DFT results

Q: What does SevenNet-0 (machine-learned potential) give for Cs5RbBr6 (space group P-3m1)?
A: The G_Hill is 2.98 GPa, the modulus of elasticity (Hill average) is 8.25 GPa, the elastic tensor component C11 is 15.66 GPa, the elastic tensor component C12 is 8.29 GPa, the elastic tensor component C13 is 11.56 GPa and the elastic tensor component C33 is 14.51 GPa.

Q: What does MACE-MPA-0 (machine-learned potential) give for hcp Al (space group P63/mmc) (started as hcp)?
A: The G_Hill is 18.83 GPa, the modulus of elasticity (Hill average) is 52.21 GPa and the energy relative to fcc is 18.20 meV per atom.
Measurements on Al (Fm-3m) find a Young's modulus of 68 GPa (wrought/cast). Measurements on Al (fcc, Fm-3m) find a shear modulus of 25 GPa (298 K).

Q: What does GGA-PBE give for rhombohedral AlSc₃O₆ (space group No. 146)?
A: The G_Hill is 88.03 GPa, the modulus of elasticity (Hill average) is 227.2 GPa, the elastic tensor component C11 is 328.8 GPa, the elastic tensor component C12 is 152.3 GPa and the elastic tensor component C13 is 107.5 GPa.

Task: estimate the DFT-LDA result for β-GaSe.
Answer: G_Hill 18.53 GPa, modulus of elasticity (Hill average) 46.61 GPa, elastic tensor component C11 102.5 GPa, elastic tensor component C12 27.28 GPa and elastic tensor component C13 10.48 GPa

Task: estimate the DFT-LDA result for rhombohedral SnGeBi₂Te₅ (space group No. 160).
Answer: G_Hill 16.99 GPa, modulus of elasticity (Hill average) 44.19 GPa, elastic tensor component C11 69.44 GPa, elastic tensor component C12 26.51 GPa, elastic tensor component C13 23.39 GPa and elastic tensor component C33 51.36 GPa

Q: What does EAM (force field) give for tetragonal Ni₉Pt₂Co (space group No. 123)?
A: The G_Hill is 73.04 GPa, the modulus of elasticity (Hill average) is 195.3 GPa, the elastic tensor component C11 is 255.9 GPa, the elastic tensor component C12 is 173.2 GPa, the elastic tensor component C13 is 172.6 GPa and the elastic tensor component C33 is 248.0 GPa.

Q: What does GFN1-xTB (tight binding) give for zinc-blende SiGe?
A: The G_Hill is 39.08 GPa, the modulus of elasticity (Hill average) is 100.2 GPa and the relative energy E_rel (reference: I-4m2 structure) is 18.36 meV per atom.

Task: estimate the PET-OMAD-S (machine-learned potential) result for trigonal PbSnGe₂ (space group No. 156).
Answer: G_Hill 18.65 GPa, modulus of elasticity (Hill average) 49.09 GPa, elastic tensor component C11 70.52 GPa, elastic tensor component C12 34.50 GPa, elastic tensor component C13 26.47 GPa and elastic tensor component C33 84.24 GPa

Task: estimate the PET-OMat-S (machine-learned potential) result for HfTi2NiSi4 (space group Pm).
Answer: G_Hill 54.18 GPa, modulus of elasticity (Hill average) 143.4 GPa, ν_VRH 0.323, speed of sound (longitudinal, polycrystalline) 5.779 km/s, transverse acoustic velocity v_T in polycrystalline form 2.953 km/s and Debye temperature from elastic wave velocities 400.5 K

Q: What does MACE-MPA-0 (machine-learned potential) give for cubic perovskite NbNaO₃?
A: The G_Hill is 93.70 GPa, the modulus of elasticity (Hill average) is 238.6 GPa, the relative energy E_rel (reference: R-3 structure) is 38.23 meV per atom, the ν_VRH is 0.273, the speed of sound (longitudinal, polycrystalline) is 8.427 km/s and the transverse acoustic velocity v_T in polycrystalline form is 4.709 km/s.

Q: What does GGA-PBEsol give for cubic GeO₂ (space group No. 205)?
A: The G_Hill is 153.8 GPa, the modulus of elasticity (Hill average) is 384.8 GPa, the elastic tensor component C11 is 458.7 GPa, the elastic tensor component C12 is 156.7 GPa and the elastic tensor component C44 is 155.7 GPa.
Measurements on GeO2 (amorphous, glass) find a Young's modulus of 43.3 GPa. Measurements on GeO2 (amorphous, vitreous) find a shear modulus of 18.9 GPa (77 K).

Task: estimate the RPBE result for cassiterite (SnO₂).
Answer: G_Hill 83.60 GPa, modulus of elasticity (Hill average) 213.8 GPa, elastic tensor component C11 199.3 GPa, elastic tensor component C12 126.4 GPa and elastic tensor component C13 119.0 GPa
When it is measured, the shear modulus is 101.7 GPa, the Young's modulus is 263 GPa (298 K), the C11 is 261.7 GPa (single crystal), the C12 is 177.2 GPa (cassiterite (rutile structure), 298 K) and the C13 is 155.5 GPa (cassiterite (rutile structure), 298 K).

Q: What does PBE+D4 give for B1 LaP?
A: The G_Hill is 47.80 GPa, the modulus of elasticity (Hill average) is 119.0 GPa, the elastic tensor component C11 is 181.8 GPa, the elastic tensor component C12 is 25.58 GPa and the elastic tensor component C44 is 34.01 GPa.

Q: What does r²SCAN give for rock-salt VN (space group Fm-3m) (on the lattice of TiN) (remark: doubtful)?
A: The G_Hill is 42.24 GPa, the modulus of elasticity (Hill average) is 117.1 GPa, the elastic tensor component C11 is 205.6 GPa, the elastic tensor component C12 is 155.3 GPa, the elastic tensor component C44 is 59.75 GPa and the ν_VRH is 0.387.
Experiment gives VN (Fm-3m) a C12 of 135 GPa (film, line-focus acoustic microscopy) and a Poisson's ratio of 0.256 (film, VRH average of measured elastic constants). Experiment gives VN (cubic, Fm-3m) a C11 of 530 GPa (epitaxial single-crystal film on MgO(001), 1.2 um thick, SAW velocity directional variation) and a C44 of 138 GPa (epitaxial single-crystal film on MgO(001), 1.2 um thick, SAW velocity directional variation). Experiment gives unstrained VN (NaCl type, Fm-3m) a shear modulus of 142 GPa. Experiment gives unstrained VN (cubic, Fm-3m) a Young's modulus of 380 GPa (298 K).

Q: What does DFT-LDA give for r-BN (space group R3m)?
A: The G_Hill is 98.79 GPa, the modulus of elasticity (Hill average) is 241.1 GPa, the elastic tensor component C11 is 925.3 GPa, the elastic tensor component C12 is 220.0 GPa and the elastic tensor component C13 is 0.83 GPa.
As measured, BN (hexagonal, P63/mmc) has a Young's modulus of 33.9 GPa (ceramic, 297 K, hot-pressed, 97% BN, perpendicular to molding pressure). As measured, BN (zincblende, F-43m) has a shear modulus of 399 GPa (single crystal, Brillouin scattering).

Task: estimate the GGA-PBEsol result for wurtzite BeS (space group P63mc).
Answer: G_Hill 64.94 GPa, modulus of elasticity (Hill average) 159.2 GPa, elastic tensor component C11 190.1 GPa, elastic tensor component C12 57.14 GPa and elastic tensor component C13 38.99 GPa

Q: What does GGA-PBEsol give for tetragonal TiHfPb₂O₆ (space group No. 99) (remark: doubtful)?
A: The G_Hill is 38.96 GPa and the modulus of elasticity (Hill average) is 106.2 GPa.

Task: estimate the PET-OMat-S (machine-learned potential) result for monoclinic AlIn₄As₃Sb₂ (space group No. 8).
Answer: G_Hill 24.21 GPa and modulus of elasticity (Hill average) 61.66 GPa

Q: What does PET-MAD-S 1.6+D3(BJ) (machine-learned potential) give for KGaSTe (space group R3m)?
A: The G_Hill is 15.96 GPa, the modulus of elasticity (Hill average) is 40.29 GPa, the elastic tensor component C11 is 48.26 GPa, the elastic tensor component C12 is 16.90 GPa, the elastic tensor component C13 is 16.26 GPa and the elastic tensor component C33 is 59.37 GPa.

Task: estimate the MACE-MPA-0 (machine-learned potential) result for orthorhombic NbTa₂C₃ (space group No. 26).
Answer: G_Hill 83.50 GPa, modulus of elasticity (Hill average) 227.4 GPa, ν_VRH 0.362, speed of sound (longitudinal, polycrystalline) 5.910 km/s, transverse acoustic velocity v_T in polycrystalline form 2.749 km/s and Debye temperature from elastic wave velocities 399.3 K

Task: estimate the MACE-MPA-0+D3(BJ) (machine-learned potential) result for trigonal GaAl₅N₆ (space group No. 156).
Answer: G_Hill 108.5 GPa, modulus of elasticity (Hill average) 271.6 GPa, elastic tensor component C11 362.1 GPa, elastic tensor component C12 135.8 GPa, elastic tensor component C13 90.54 GPa and elastic tensor component C33 294.9 GPa

Task: estimate the PET-OMAD-S+D3(BJ) (machine-learned potential) result for W2Mo2S7Te (space group P3m1).
Answer: G_Hill 50.39 GPa, modulus of elasticity (Hill average) 125.0 GPa, elastic tensor component C11 233.7 GPa, elastic tensor component C12 64.36 GPa, elastic tensor component C13 24.43 GPa and elastic tensor component C33 101.1 GPa

Task: estimate the MACE-MPA-0+D3(BJ) (machine-learned potential) result for TlSbO2 (space group P4mm).
Answer: G_Hill 12.20 GPa, modulus of elasticity (Hill average) 30.97 GPa, elastic tensor component C11 63.17 GPa, elastic tensor component C12 61.67 GPa, elastic tensor component C13 9.07 GPa and elastic tensor component C33 11.77 GPa

Task: estimate the PET-OMAD-S (machine-learned potential) result for monoclinic Pb₄SSeTe₂ (space group No. 12).
Answer: G_Hill 25.31 GPa, modulus of elasticity (Hill average) 64.31 GPa, ν_VRH 0.270, speed of sound (longitudinal, polycrystalline) 3.125 km/s, transverse acoustic velocity v_T in polycrystalline form 1.753 km/s and Debye temperature from elastic wave velocities 186.7 K

Q: What does PET-OMat-S (machine-learned potential) give for Ru4GeSi3 (space group R3)?
A: The G_Hill is 83.13 GPa, the modulus of elasticity (Hill average) is 217.2 GPa, the elastic tensor component C11 is 321.0 GPa, the elastic tensor component C12 is 132.7 GPa, the elastic tensor component C13 is 109.7 GPa and the elastic tensor component C33 is 334.4 GPa.

Task: estimate the PET-OMAD-S (machine-learned potential) result for Si.
Answer: G_Hill 50.73 GPa, modulus of elasticity (Hill average) 127.6 GPa, elastic tensor component C11 137.4 GPa, elastic tensor component C12 63.03 GPa, elastic tensor component C44 62.43 GPa and ν_VRH 0.258
In the lab, Si (Fd-3m) shows a shear modulus of 65.97 GPa (298 K, quasi-isotropic), a Young's modulus of 165 GPa (bulk), a C11 of 165.77 GPa (diamond, 298 K, p-type, 410 ohm cm, ultrasound), a C12 of 65.2 GPa (single crystal, 300 K), a C44 of 79.59 GPa (diamond cubic, single crystal) and a Poisson's ratio of 0.22 (polycrystal, polysilicon).

Q: What does DFT-LDA give for trigonal CaGe₂ (space group No. 164)?
A: The G_Hill is 28.49 GPa, the modulus of elasticity (Hill average) is 73.22 GPa, the relative energy E_rel (reference: R-3m structure) is 12.15 meV per atom, the ν_VRH is 0.285, the speed of sound (longitudinal, polycrystalline) is 4.490 km/s and the transverse acoustic velocity v_T in polycrystalline form is 2.463 km/s.

Q: What does PET-OMat-S (machine-learned potential) give for Hf2Nb3C2N3 (space group C2/m)?
A: The G_Hill is 136.9 GPa, the modulus of elasticity (Hill average) is 349.3 GPa, the ν_VRH is 0.276, the speed of sound (longitudinal, polycrystalline) is 6.634 km/s, the transverse acoustic velocity v_T in polycrystalline form is 3.689 km/s and the Debye temperature from elastic wave velocities is 540.5 K.

Q: What does GGA-PBE give for orthorhombic InSc₂N₃ (space group No. 71)?
A: The G_Hill is 117.5 GPa, the modulus of elasticity (Hill average) is 289.3 GPa, the ν_VRH is 0.231, the speed of sound (longitudinal, polycrystalline) is 7.726 km/s and the transverse acoustic velocity v_T in polycrystalline form is 4.568 km/s.

Task: estimate the SevenNet-0 (machine-learned potential) result for Ba6GeSnO2 (space group P4/mmm).
Answer: G_Hill 15.99 GPa, modulus of elasticity (Hill average) 42.03 GPa, elastic tensor component C11 59.14 GPa, elastic tensor component C12 27.43 GPa, elastic tensor component C13 26.84 GPa and elastic tensor component C33 58.95 GPa

Q: What does SevenNet-l3i5 (machine-learned potential) give for ScBi2AlO6 (space group R3)?
A: The G_Hill is 49.94 GPa, the modulus of elasticity (Hill average) is 133.8 GPa, the elastic tensor component C11 is 239.1 GPa, the elastic tensor component C12 is 133.2 GPa, the elastic tensor component C13 is 99.38 GPa and the elastic tensor component C33 is 156.8 GPa.

Q: What does optB88-vdW give for cubic ZnMg₃O₄ (space group No. 221)?
A: The G_Hill is 110.2 GPa, the modulus of elasticity (Hill average) is 266.0 GPa, the relative energy E_rel (reference: R-3m structure) is -6.18 meV per atom, the ν_VRH is 0.207 and the speed of sound (longitudinal, polycrystalline) is 8.328 km/s.